{"formula": "potassium scandium oxide KScO2", "sg": "R-3m, rhombohedral", "xc": "DFT (r2SCAN)", "maximum phonon wavenumber [cm-1]": 615, "highest LO phonon frequency at Γ [cm-1]": 615, "average phonon frequency [cm-1]": 305, "ΘD from the first moment of the phonon DOS [K]": 585, "largest frequency gap in the phonon band structure [cm-1]": 0, "vibrational zero-point energy [meV/atom]": 56.7}
{"formula": "mercury beryllium telluride Hg2BeTe3", "sg": "Cmc21, orthorhombic", "case": "temp. 300 K", "xc": "r²SCAN+rVV10", "3rd-order/2nd-order force ratio in percent for thermal displacements with classical statistics": 23, "percentage of the inverse lifetime of heat-carrying phonons due to four-phonon collisions": 28, "off-diagonal contribution to lattice thermal conductivity in percent": 12}
{"formula": "aluminum bismuth arsenide Al2BiAs", "sg": "I-42d, tetragonal", "xc": "r²SCAN+rVV10 and r²SCAN", "remark": "signs depend on the cell's orientation", "piezoelectric matrix element d14 (strain-charge form) [pC/N]": 3.1, "piezoelectric matrix element d36 (strain-charge form) [pC/N]": 3.5}
{"formula": "hafnia", "sg": "Pbca, orthorhombic", "xc": "DFT (r2SCAN)", "pressure coefficient of the highest-frequency mode [cm-1/GPa]": 5.1, "Grüneisen parameter γi of the highest-wavenumber mode": 1.41, "K [GPa]": 218, "experimental value": "bulk modulus = 220 GPa (at room temperature, by x-ray diffraction under pressure)"}
{"formula": "molybdenum chromium silicide MoCr2Si6", "sg": "C222, orthorhombic", "case": "temp. 600 K", "xc": "DFT (r2SCAN)", "cutoff frequency for 50% of the phonon heat transport in 100 nm grains [cm-1]": 161, "cutoff frequency for 90% of the phonon heat transport in 100 nm grains [cm-1]": 310}
{"formula": "AgIn2SbTe2", "sg": "Cmc21, orthorhombic", "xc": "r²SCAN+rVV10", "vibrational free energy F_vib at T = 50 K [meV/atom]": 17, "vibrational free energy F_vib at T = 100 K [meV/atom]": 8, "vibrational free energy F_vib at T = 200 K [meV/atom]": -24, "vibrational free energy F_vib at T = 298 K [meV/atom]": -68, "vibrational free energy F_vib at T = 600 K [meV/atom]": -247, "vibrational free energy F_vib at T = 1000 K [meV/atom]": -544}
{"formula": "tetragonal yttrium niobate", "xc": "DFT (r2SCAN)", "maximum phonon wavenumber [cm-1]": 831, "highest LO phonon frequency at Γ [cm-1]": 831}
{"formula": "Ag2Mg2TeO6", "sg": "C2/m, monoclinic", "case": "temp. 300 K", "xc": "DFT (r2SCAN)", "cutoff frequency for 50% of the phonon heat transport in 100 nm grains [cm-1]": 103, "cutoff frequency for 90% of the phonon heat transport in 100 nm grains [cm-1]": 233}